Computed values

Compound	Space group	Case	measured	Functional	Remark	Calculated band-gap energy [eV]
Ga4NP3	P-43m, cubic	-	-	r²SCAN	doubtful: the gap is so narrow that the bands may be crossed or inverted	0.10
scheelite-type lead(II) tungstate	-	-	band gap = 4.7 eV (thermoluminescence and photocurrent)	HSE06@PBE	-	4.36
(10-10)-oriented w-boron nitride surface	-	6.6 Å thick film	bulk BN (hexagonal, P63/mmc): band gap = 5.97 eV (single crystal)	non-SCC DFTB+LJ (tight binding)	-	3.78
(1 0 0)-oriented monoclinic cobalt monogermanide surface	C2/m, monoclinic	11.6 Å thick film	bulk CoGe (P213): band gap = 0 eV (metallic, no gap)	optB86b-vdW	-	0.00
(1 1 1)-oriented body-centered cubic columbium surface	-	6.6 Å thick film	bulk Nb (Im-3m): band gap = 0 eV (a metal, no gap)	GGA-PBEsol	-	0.00
(0001)-oriented Ag3Li surface	P6_3/mmc, hexagonal	11.7 Å thick film	-	r²SCAN	-	0.00
BaPbTi2O6	R3m	-	-	LDA	-	2.56
antifluorite Li2Se	Fm-3m	(110) surface, 8.5 Å film	-	r²SCAN	doubtful	3.77
ordered W0.5Mo0.5Si2	-	(100) thin film, thickness ≈ 8 Å, indexed as {001} in the underlying tetragonal cell, Al substituted for the outermost Si	-	GGA-PBEsol	-	0.00
Ni8SnGeSi6	Amm2	-	-	GGA-PBEsol	-	0.00
(11-20)-oriented ordered Ga0.5Al0.5N surface	R3m, rhombohedral	9.4 Å thick film	-	PBE0@PBE	-	4.04
orthorhombic magnesium germanium nitride	-	-	MgGeN2 (Pna21): band gap = 4.28 eV (film, optical transmittance)	GGA-PBE	-	2.63
ordered MoSe0.5S1.5	Cm, monoclinic	-	MoSe0.5S1.5 (alloy, P63/mmc): optical gap = 1.79 eV (1 layer, photoluminescence)	HSE06	-	1.32
ZrTiNb2B8	Cmmm	-	-	GGA-PBE	-	0.00
(1 0 0)-oriented PdSSe surface	Pca2_1, orthorhombic	8.5 Å thick film	bulk PdSSe (alloy, Pbca): band gap = 0.65 eV	GGA-PBE	doubtful: the gap is so narrow that the bands may be crossed or inverted	0.10
HfSSe	P3m1, trigonal	2D form, number of layers: 2	-	GGA-PBEsol	-	0.56
InGaAsSb	R3m	-	-	LAK	-	0.27
CrTaTe4	Pmn2_1, orthorhombic	2D form, number of layers: 2	-	LDA	-	0.00
(0 1 0)-oriented CIrS4 surface	P2_1/c, monoclinic	11.3 Å thick film	-	WC	-	0.00
(1 1 1)-oriented Cu3Au-type TiZn3 surface	-	13.4 Å thick film	-	GGA-PBEsol	-	0.00
Ti2SiGe	-	(010) film, about 7 Å thick (on the ordered crystal's own axes), with Pd for the outermost Ge	-	GGA-PBEsol	-	0.00
K4ZnAs2	R-3m	(11-20) surface, 8.5 Å film	-	GGA-PBEsol	-	0.27
MgCoO2	Pmn21	(100) surface, 8.2 Å film	-	r²SCAN	not the ground state	0.88
Br4Cd3F2	I4/mmm, tetragonal	-	-	PBEsol+D3(BJ)	-	1.96
(11-20)-oriented CNNb2 surface	R-3m, rhombohedral	9.5 Å thick film	-	GGA-PBEsol	-	0.00
ordered GaSe0.5S0.5	P3m1, trigonal	2D form, number of layers: 3	-	SCAN	-	1.71
(0 1 0)-oriented hafnium(IV) silicate surface	Cmmm, orthorhombic	9.8 Å thick film	bulk HfSiO4 (amorphous): band gap = 6.0 eV	HSE06@PBE	-	2.97
(11-20)-oriented AlGa2P3 surface	P3m1, trigonal	3.9 Å thick film	-	GGA-PBE	-	2.02
Heusler AlRu2Ti	-	-	-	GGA-PBE	-	0.00
ordered VTa0.5Nb0.5O4	C222, orthorhombic	-	-	AM05	-	0.00
Ni2Pt2RhRu	C2, monoclinic	-	-	GGA-PBE	-	0.00
O2PbSn	P4mm, tetragonal	2D form, 1-layer slab	-	LDA	-	2.49